At the rev-vdW-DF2 level, ordered W0.5Mo0.5SeTe (#187) shows a mean electron effective mass of 0.69 m_e.

According to PBEsol, Zr2VRu3Si3 (#38) has a volume of 14.8 Å³/atom.

At the PBE+U level, Sr8VGe2O14 (C2) shows a largest spin moment on one atom of 0.970 μB.

At the PBE level, ordered In0.875Ga0.125As0.125Sb0.875 (#160) shows a volume of 34.9 Å³/atom.

At the r2SCAN level, TiNbCP (R3m) shows a density of states within about 0.2 eV of the Fermi level of 0.354 states/eV per atom and a mean Fermi velocity of 3.538 10⁵ m/s.

According to PBEsol, ZrCuSi2 (#129) has a formation energy of -0.62 eV/atom.

At the SCAN level, RbLaHf2S6 (#123) shows a calculated band gap of 0.71 eV.

According to PBEsol, TaNbAsP (Imm2) (-1.2% biaxial strain in the (010) plane) has a calculated band gap of 0.00 eV.

At the LDA level, Mn2AlB2 MAB phase (Cmmm) shows a density of states within about 0.2 eV of the Fermi level of 0.622 states/eV per atom, a spin polarisation near the Fermi level of 18.17 % and a largest spin moment on one atom of 0.295 μB. In the lab, Mn2AlB2 (Cmmm) shows an ordered moment of 0.71 μB (for Mn, 1.6 K, neutron powder diffraction).

At the PBEsol level, Cs2PbSe3 (#12) shows a volume of 40.1 Å³/atom.

According to PBE, Rb3TiF7 (#127) (+1% biaxial strain in the (001) plane) has a strain normal to the (001) plane of -0.805 %.

According to LDA, Pb3ZrTi2O9 (#25) has a volume of 12.9 Å³/atom.

At the r2SCAN level, ordered W0.875Mo0.125 (#115) (-2% uniaxial strain along [110]) shows a volume of 16.1 Å³/atom.

At the r2SCAN level, KPbBr3 (Pm-3m) (at 2 GPa) shows a calculated band gap of 1.64 eV.

At the PBEsol level, a two-dimensional (2D) nanosheet of WReS4 (+2% biaxial strain in its plane) shows a mean distance to the nearest neighbour of 2.385 Å, a height between the outermost atoms of 3.214 Å, a shortest distance from W to its first shell of neighbours of 2.396 Å and a longest distance from W to its first shell of neighbours of 2.449 Å.

According to PBEsol, ordered Cd0.625Zn0.375S0.125Se0.875 (#160) (-2.4% biaxial strain in the (0001) plane) has a strain normal to the (0001) plane of 1.993 %.

According to HSE06, Na2Pt (#194) (+1% biaxial strain in the (10-10) plane) (remark: doubtful: the step to a band edge, which was taken from another method's bands, may not hold here) has a calculated band gap of 0.00 eV.

According to PET-MAD-S 1.6+D3(BJ) (machine-learned potential), ordered W0.25Mo0.75S1.25Se0.75 (#8) (-1.5% biaxial strain in the (100) plane) has an energy relative to the unstrained cell of 6.998 meV/atom and a mean in-plane stress, positive in tension of -4.021 GPa.

At the PET-MAD-S 1.6 (machine-learned potential) level, PbGeC2 (P3m1) shows a bulk modulus of 131 GPa.

According to PBE, Ta5Ge3 (#140) (+0.75% biaxial strain in the (001) plane) has a strain normal to the (001) plane of -0.650 %.

According to PET-OMAD-S (machine-learned potential), YScGa2N4 (#8) (at 9 GPa) has a volume of 10.8 Å³/atom.

At the PBEsol level, Al3NPSb (#156) (+3% uniaxial strain along [11-20], other dimensions held) shows a density of states within about 0.2 eV of the Fermi level of 0.255 states/eV per atom, an energy relative to the unstrained cell of 4.506 meV/atom and a uniaxial stress, positive in tension of 2.743 GPa.

At the rigid-ion Morse (force field) level, a two-dimensional (2D) nanosheet of tin(IV) oxide (SnO2) (+2% uniaxial strain in its plane, at right angles to a shortest lattice vector, other dimensions held) shows an energy relative to the unstrained cell of 5.673 meV/atom and a uniaxial stress, positive in tension of 2.933 N/m.

At the HSE06@PBE level, wurtzite germanium carbide (#186) (started as wurtzite) shows a calculated smallest direct gap of 3.906 eV.